Calculated properties

compound	symmetry	system	theory	remark	result	measured
GaAlN₂	P4/mmm, tetragonal	at a pressure of 12 GPa	r²SCAN	-	calculated bandgap 2.00 eV	-
MgLa2InN	P4/mmm	-	SevenNet-l3i5 (machine-learned potential)	-	mean atomic volume 24.1 Å^3/atom	-
Sc₃PtGa₂Al₃	P6̄2m, hexagonal	-	GGA-PBEsol	-	calculated bandgap 0.00 eV	-
Rb₂AsPSe₆	Imm2, orthorhombic	-	PET-OMat-S (machine-learned potential)	-	formation energy from the elements -0.47 eV/atom	-
Mn₂SnSe₄	P2/m, monoclinic	-	AM05	-	average DOS within approximately ±0.2 eV of the Fermi level 0.162 states/eV per atom; maximum atom-resolved spin moment 4.138 μ_B	-
GeSi₇	Cm, monoclinic	-2.4% biaxial strain parallel to (001)	GW (G0W0@r2SCAN)	-	calculated lowest direct bandgap 1.568 eV	-
LiBTiO4	I-4	-	GGA-PBEsol	-	elastic tensor component C33 110.8 GPa; elastic tensor component C44 41.88 GPa; ν_VRH 0.261; longitudinal sound velocity v_l (polycrystalline) 6.567 km/s; polycrystalline transverse sound velocity 3.737 km/s; elastic Debye temperature θ_D 559.5 K	-
cubic titanium trialuminide	-	+1% biaxial strain parallel to (001)	PET-MAD-S 1.6 (machine-learned potential)	without LO-TO splitting	ω_max(Γ) 360 cm⁻¹	-
LaAlSe₂	Pmn2₁, orthorhombic	-	GGA-PBEsol	doubtful	static dielectric constant 27.3	-
SrCO3	R3m	+1.5% uniaxial strain along [0001]	SCAN	-	mean atomic volume 12.8 Å^3/atom	unstrained SrCO3 (Pnma): volume = 12.84 Å³/atom (diffraction)
MgZn₂Hg₃S₅Se	Cm, monoclinic	-	r²SCAN	-	formation energy from the elements -0.69 eV/atom	-
LiNbPtZn	F4̄3m, cubic	-	GW (G0W0@r2SCAN)	-	calculated bandgap 0.77 eV	-